When AgPtRu2 in #156 ((0001)-plane biaxial strain: +1.5%) is calculated with r2SCAN meta-GGA, the V/N is 15 Å3/atom. We ran GGA-PBE on NaSe2Yb in #166 and found that its frequency of the lowest Γ-point optical mode (negative values denote imaginary frequencies) is 102.6 cm^-1, its mean high-frequency relative permittivity is 5.925, its static refractive index n(0) averaged over directions is 2.434 and its linear birefringence (e-ray index minus o-ray index) is -0.343. When HfZrCN in P4/mmm is calculated with GGA-PBEsol, the V/N is 12 Å3/atom. When wurtzite SeZn in #186 is calculated with GW (G₀W₀@PBE), the calculated bandgap energy is 2.4 eV. Measurements on it find a band gap of 2.87 eV (single crystal, 15 K, optical transmission). When As2Cl2CrV in #187 is calculated with rev-vdW-DF2, the V/N is 18 Å3/atom. When S2Se4Ti2V in #156 is calculated with DFT-LDA, the density of states within about 0.2 eV of the Fermi energy is 0.446 states/eV per atom, the spin polarisation near the Fermi level is 6.03 % and the maximum local spin moment is 0.626 μB. We ran GGA-PBEsol on GeSi3TiZr in #21 and found that its V/N is 15 Å3/atom. We ran MACE-MPA-0 (machine-learned potential) on SnSiO4 in Pc (+1% biaxial strain in the (001) plane) and found that its V/N is 17 Å3/atom. We ran GGA-PBEsol on B2 MgSc and found that its density of states within about 0.2 eV of the Fermi energy is 1.226 states/eV per atom and its Fermi velocity averaged over the Fermi surface is 3.219 10⁵ m/s. We ran PET-OMat-S (machine-learned potential) on InGaAlP3 in P3m1 and found that its c44 is 35.89 GPa, its Voigt-Reuss-Hill Poisson ratio ν_VRH is 0.262, its empirical-model Hv is 6.067 GPa, its longitudinal sound speed in the polycrystalline material is 5.784 km/s, its polycrystalline transverse sound velocity is 3.286 km/s and its elastic Debye temperature θD is 384.4 K. When AgAlCu2 in #65 is calculated with GGA-PBE, the calculated bandgap energy is 0.0 eV. We ran PBE+D3(BJ) on AsIn2P2Sc in #187 (at p = 3 GPa) and found that its calculated bandgap energy is 0.0 eV.